DFT results

rhombohedral AlCr(BO3)2 (R-3, No. 148), temperature: 300, grain: 20, mass of: Al, mass: 52.0; Boltzmann equation in r²SCAN+U, with Al's mass set to 52; average phonon linewidth-to-frequency ratio at room temperature from the r2SCAN+U Boltzmann transport equation with the mass of one element modified 0.64 %; off-diagonal fraction of the phonon thermal conductivity at room temperature in an r2SCAN+U BTE calculation with the mass of one atomic species changed 0.82 %; ratio of four-phonon to total scattering for heat-transporting modes at room temperature in an r2SCAN+U BTE calculation with the mass of one atomic species altered 2.2 %; mean free path above which phonons carry half of the heat at room temperature (Boltzmann transport equation, r²SCAN+U, altered mass for one element) 66.9 nm
rhombohedral P; r²SCAN+D4; volume per atom 15.6 Å3/atom [experimental value: P (Cmce): volume = 19.03 Å³/atom (293 K, diffraction)]
(0001) rhombohedral Ca2LaN2 surface (R-3m, No. 166); r²SCAN+rVV10; WF 3.52 eV
cubic RuSeS (P213, No. 198), temperature: 300; HSE06 hybrid DFT; κL along the highest-κL direction (BTE, HSE06, 300 K) 30.88 W/m-K; mean lattice contribution to the thermal conductivity at room temperature with all elements monoisotopic (Boltzmann equation, HSE06) 33.33 W/m-K; relative contribution of four-phonon processes to the scattering of heat-carrying modes at room temperature, from the Boltzmann transport equation with HSE06 1.1 %; phonon MFP at 50% of cumulative κL at room temperature from the HSE06 Boltzmann transport equation 122.6 nm; aa component of the lattice thermal conductivity tensor at room temperature (phonon Boltzmann equation, DFT-HSE06) 30.88 W/m-K; b-axis lattice thermal conductivity at room temperature (HSE06, phonon BTE) 30.88 W/m-K
orthorhombic SiTe (Cmc21, No. 36); HSE06, on the structure from r²SCAN+D4, of the electrons alone, at long wavelengths; optical birefringence from the HSE06 hybrid functional 0.500; refractive index from the HSE06 hybrid functional 3.073
Al9O3N7 (R3m); HSE06 hybrid DFT; theoretical minimum vertical gap between the valence and conduction bands 2.85 eV
orthorhombic HgSe (Cmcm, No. 63); r²SCAN+D4; theoretical minimum vertical gap between the valence and conduction bands 1.90 eV [experimental value: HgSe (F-43m): band gap = 0.0 eV (zero-gap material)]
monoclinic CsV3O8 (P21/m, No. 11); r²SCAN+U; net magnetization 0.00 μ_B/atom
(0 1 2) orthorhombic AsSF surface (P212121, No. 19); r²SCAN+rVV10; γ_surf 0.27 J m-2
rhombohedral W2Si3O12 (R-3c, No. 167); r2SCAN meta-GGA; volume per atom 14.3 Å3/atom
InI3 (Fddd); HSE06 hybrid DFT; theoretical minimum vertical gap between the valence and conduction bands 2.48 eV
monoclinic NiPt3Si4 (P21/m, No. 11); r2SCAN meta-GGA; net magnetization 0.00 μ_B/atom